Formula, Space group, System, Theory, Remark, Result, expt.
Ba2TiNbO6, "P4/mmm, #123", -, MACE-MPA-0 (machine-learned potential), -, lowest zone-center optical phonon frequency (negative if imaginary) -98.79 1/cm, -
Pt2Ni2Ga3Al3, "Pm, #6", -, GGA-PBE, -, lowest zone-center optical phonon frequency (negative if imaginary) 72.49 1/cm, -
WMoS2Se2, "P3m1, #156", -1% (0001) biaxial strain, PBE+D3(BJ), -, lowest zone-center optical phonon frequency (negative if imaginary) 19.50 1/cm, -
PbSnSTe, "R3m, #160", at 0.5 GPa, GGA-PBE, -, lowest zone-center optical phonon frequency (negative if imaginary) 17.55 1/cm, -
Rb2ZrCl6, Fm-3m, on the lattice of Cs2ZrCl6, GGA-PBE, -, "lowest zone-center optical phonon frequency (negative if imaginary) -32.60 1/cm; orientationally averaged electronic relative permittivity εr,∞ 2.599; n_avg (long-wavelength limit, mean over directions) 1.612; birefringence n∥ − n⊥ relative to the optic axis 0.000", -
InGaPSb, "P3m1, #156", -, GGA-PBEsol, -, lowest zone-center optical phonon frequency (negative if imaginary) 44.03 1/cm, -
Pt2LiIn, "P4/mmm, #123", -, MACE-MPA-0 (machine-learned potential), -, lowest zone-center optical phonon frequency (negative if imaginary) 84.17 1/cm, -
WMoO6, Amm2, +1.5% uniaxial strain along [010], GGA-PBE, -, "lowest zone-center optical phonon frequency (negative if imaginary) 84.82 1/cm; orientationally averaged electronic relative permittivity εr,∞ 5.550; n_avg (long-wavelength limit, mean over directions) 2.356", -
ScCdInO4, R3m, at 7.5 GPa, PET-OMat-S (machine-learned potential), -, lowest zone-center optical phonon frequency (negative if imaginary) 51.13 1/cm, -
NaTlZn2F6, Pmm2, -, GGA-PBE, -, lowest zone-center optical phonon frequency (negative if imaginary) 55.80 1/cm, -
CdZnO2, P3m1, +2% biaxial strain in the (0001) plane, PET-OMat-S (machine-learned potential), -, lowest zone-center optical phonon frequency (negative if imaginary) 77.86 1/cm, -
MgBe2N2, P-3m1, -, LDA, -, "lowest zone-center optical phonon frequency (negative if imaginary) 334.2 1/cm; orientationally averaged electronic relative permittivity εr,∞ 4.595; n_avg (long-wavelength limit, mean over directions) 2.144; birefringence n∥ − n⊥ relative to the optic axis 0.074", -
Ti4CN3, Pm-3m, at 2.5 GPa, r²SCAN, -, lowest zone-center optical phonon frequency (negative if imaginary) 280.7 1/cm, -
InGaSb2, P3m1, -, WC, -, lowest zone-center optical phonon frequency (negative if imaginary) 30.44 1/cm, -
Sn3C3Si2, "P3m1, #156", -, PET-OMAD-S (machine-learned potential), doubtful: it relaxed to a cell whose proportions differ from the given one's by over 8%, lowest zone-center optical phonon frequency (negative if imaginary) 42.92 1/cm, -
Mg4S2SeTe, "Cmmm, #65", -, PET-OMAD-S (machine-learned potential), -, lowest zone-center optical phonon frequency (negative if imaginary) 45.30 1/cm, -
Re3SnC, "Pm-3m, #221", -, PET-OMat-S (machine-learned potential), -, lowest zone-center optical phonon frequency (negative if imaginary) -114.2 1/cm, -
Sb3AgSn, "Cm, #8", -, PET-OMat-S (machine-learned potential), -, lowest zone-center optical phonon frequency (negative if imaginary) -29.20 1/cm, -
cadmium diphosphate (Cd2P2O7), "C2/m, #12", -, GGA-PBE, -, lowest zone-center optical phonon frequency (negative if imaginary) 65.71 1/cm, -
xenotime yttrium orthophosphate, "I41/amd, #141", -, PET-MAD-S 1.6 (machine-learned potential), -, lowest zone-center optical phonon frequency (negative if imaginary) 108.1 1/cm, -
cobalt monotelluride (CoTe), "P63/mmc, #194", -0.75% (0001) biaxial strain, GGA-PBE, -, lowest zone-center optical phonon frequency (negative if imaginary) 107.6 1/cm, -
NbW3Se8, Pmm2, -, GFN1-xTB (tight binding), -, lowest zone-center optical phonon frequency (negative if imaginary) 20.58 1/cm, -
LuTaO4, Pc, -, GGA-PBEsol, -, "lowest zone-center optical phonon frequency (negative if imaginary) 94.44 1/cm; orientationally averaged electronic relative permittivity εr,∞ 4.912; n_avg (long-wavelength limit, mean over directions) 2.216", "LuTaO4 (M'-type fergusonite, P2/a, P2/c): electronic permittivity = 4.18 (ceramic, 300 K, infrared reflectivity fit)"
hcp copper, "P63/mmc, #194", at 6 GPa, GFN1-xTB (tight binding), -, lowest zone-center optical phonon frequency (negative if imaginary) 78.69 1/cm, -